{"compound": "SnSi2", "space_group": "Pmna", "method": "LAK", "electronic DOS in a window of about ±0.4 eV centered on the Fermi energy [states/eV per atom]": 0.089}
{"compound": "tetragonal Mo-Zn compound MoZn", "space_group": "No. 139", "method": "r²SCAN", "a [Å]": 4.462, "c [Å]": 11.93, "ρ_calc [g/cm³]": 9.027, "mean nearest-neighbour distance [Å]": 2.650, "d_min(Zn–first shell) [Å]": 2.652, "maximum distance from Zn to its first-shell neighbors [Å]": 3.157}
{"compound": "orthorhombic potassium tantalum oxide KTaO3", "space_group": "No. 62", "system": "at 3 GPa", "method": "HSE06+BSE", "binding energy of the first direct exciton [eV]": 0.802, "BSE refractive index at 589 nm": 2.071, "measured": "KTaO3 (phase not stated) at ambient pressure: refractive index = 2.24 (paraelectric cubic phase)"}
{"compound": "AlB2-type VB2", "method": "PET-OMat-S (machine-learned potential)", "volume [Å3/atom]": 7.9, "measured": "volume = 7.82 Å³/atom (diffraction)"}
{"compound": "C2H6Se6", "space_group": "P21/c", "system": "at 6 GPa", "method": "rVV10", "volume [Å3/atom]": 13.9}
{"compound": "Cu6Pd2BiSb", "space_group": "P-6m2", "method": "LDA", "volume [Å3/atom]": 15.4}
{"compound": "orthorhombic Nb2SbO7F", "space_group": "No. 65", "system": "under biaxial strain of +1.5% in the (001) plane", "method": "HSE06", "theoretical E_gap [eV]": 2.94}
{"compound": "rhombohedral ordered InP0.25Sb0.75", "space_group": "No. 160", "method": "r²SCAN", "electronic DOS in a window of about ±0.2 eV centered on the Fermi energy [states/eV per atom]": 0.038}
{"compound": "tetragonal Bi2AsSeCl", "space_group": "No. 119", "method": "r²SCAN", "a [Å]": 4.598, "c [Å]": 13.22, "ρ_calc [g/cm³]": 7.218, "mean nearest-neighbour distance [Å]": 3.001, "d_min(Se–first shell) [Å]": 3.639, "maximum distance from Se to its first-shell neighbors [Å]": 4.025}
{"compound": "rhombohedral ordered Al0.2Ga0.8P0.2As0.8", "space_group": "No. 160", "method": "r²SCAN", "formation energy [eV atom⁻¹]": -0.50}
{"compound": "NaCl3", "space_group": "R-3m", "system": "-0.5% uniaxial strain along [1-100]", "method": "MS1", "remark": "doubtful: the cells may differ in a second way, such as a distortion that only some of them made, so their differences needn't come from the stated change", "hole effective mass (harmonic mean over directions) [m0]": 2.551, "E_strain [meV/atom]": -0.768, "uniaxial normal stress (compression negative) [GPa]": 0.114}
{"compound": "tetragonal Co-Pd compound Co5Pd", "space_group": "No. 123", "system": "under biaxial strain of +3% in the (110) plane", "method": "SevenNet-l3i5 (machine-learned potential)", "volume [Å3/atom]": 12.0}